DFT results

We ran r²SCAN on Y3Ag3Al8 [Immm, orthorhombic] and found that its volume per atom is 19 Å³/atom. We ran r²SCAN on Cu2Au5Al [Pbam, orthorhombic] and found that its volume per atom is 16 Å³/atom. We ran r²SCAN on La3CuN [Pnma, orthorhombic] and found that its volume per atom is 25 Å³/atom. We ran r²SCAN on NaCd4As3 [R-3m, rhombohedral] and found that its volume per atom is 25 Å³/atom. As measured, it has a volume of 24.12 Å³/atom (200 K, diffraction). We ran r²SCAN on CaRuVO6 [P-31c] and found that its volume per atom is 12 Å³/atom. When V4GaSnC2 [P-6m2, hexagonal] is calculated with r²SCAN, the volume per atom is 13 Å³/atom. We ran r²SCAN on MnPt2Au6 [C2/m, monoclinic] and found that its volume per atom is 17 Å³/atom. We ran r²SCAN on CoV4S8 [P63/mmc, hexagonal] and found that its volume per atom is 16 Å³/atom. We ran r2SCAN+rVV10 on C26H20MnN10O4S2 [P-1] and found that its volume per atom is 11 Å³/atom. When Sc4SnBiO [Cmcm, orthorhombic] is calculated with r²SCAN, the volume per atom is 21 Å³/atom. When La8MgCo4 [C2/m, monoclinic] is calculated with r²SCAN, the volume per atom is 30 Å³/atom. We ran r²SCAN on Ti2CrIr [P4/mmm] and found that its volume per atom is 14 Å³/atom. We ran r2SCAN+rVV10 on B1 PuSb and found that its volume per atom is 32 Å³/atom. Experimentally, it has a volume of 30.15 Å³/atom (diffraction). When TiVAl [C2/m, monoclinic] is calculated with r²SCAN, the volume per atom is 16 Å³/atom. We ran r2SCAN+rVV10 on Y6FeBi2 [P-62m] and found that its volume per atom is 28 Å³/atom. When CaFeCmHfO6 [F-43m, cubic] is calculated with r2SCAN+U, the volume per atom is 13 Å³/atom. We ran r²SCAN on Ca2PdAl7 [P-4m2] and found that its volume per atom is 20 Å³/atom. We ran r2SCAN+U on FeUO4 [Pca21, orthorhombic] and found that its volume per atom is 13 Å³/atom. Experiment gives FeUO4 (Pbcn) a volume of 12.42 Å³/atom (diffraction). When BaInBi3 [Pmn21, orthorhombic] is calculated with r2SCAN+rVV10, the volume per atom is 36 Å³/atom. When K3Er2YSe6 [C2/m, monoclinic] is calculated with r2SCAN+rVV10, the volume per atom is 28 Å³/atom. We ran r²SCAN on BaMgIn2 [R-3m, rhombohedral] and found that its volume per atom is 33 Å³/atom. When La2Pt6AlSi [Pmmn, orthorhombic] is calculated with r²SCAN, the volume per atom is 20 Å³/atom. We ran r²SCAN on Ti2Pt3Zn [C2/m, monoclinic] and found that its volume per atom is 15 Å³/atom. We ran r²SCAN on Y3Cu [P4/mmm, tetragonal] and found that its volume per atom is 27 Å³/atom.